Mg2SeS (Pmmn) by evGW0 => calculated energy band gap 4.66 eV
GeSi₂O₆ (#5) by r2SCAN => net magnetic moment μ 0.00 Bohr magnetons per atom
Fe₅O₈ (#14) by r2SCAN+U => atomic volume 10.1 A^3/atom
K₅Na₂₄Cu (#121) by r2SCAN => theoretical density 1.07 g/cm³, cohesive energy of the solid 1.09 eV atom⁻¹, DOS at the Fermi level 0.442 per eV per atom
Na₂LiBiO₄ (#13) by r2SCAN+rVV10 => calculated energy band gap 1.76 eV
Mg₂Ni₃O₆ (#12) by HSE06 => calculated energy band gap 2.20 eV
HfMnBi (P4/nmm) by r2SCAN => calculated energy band gap 0.00 eV
scheelite-type LaAsO₄ by HSE06 => high-frequency dielectric constant ε_∞ 3.53, min. optical phonon freq. (Γ point) 114 cm^-1, highest optical phonon frequency for q → 0 including the nonanalytic term 901 cm^-1
RbGeI₂Cl (#8) by r2SCAN+rVV10 => net magnetic moment μ 0.00 Bohr magnetons per atom
RbHg₄In₂Ga₃Se₆S₆ (#1) by r2SCAN => net magnetic moment μ 0.00 Bohr magnetons per atom
BaSi (#19) by r2SCAN => atomic volume 31.4 A^3/atom [experiment: BaSi (Cmcm): volume = 30.97 Å³/atom (diffraction)]
Sc₂Ta₂Ni₂Pt₃ (#139) by r2SCAN => K_0 176 GPa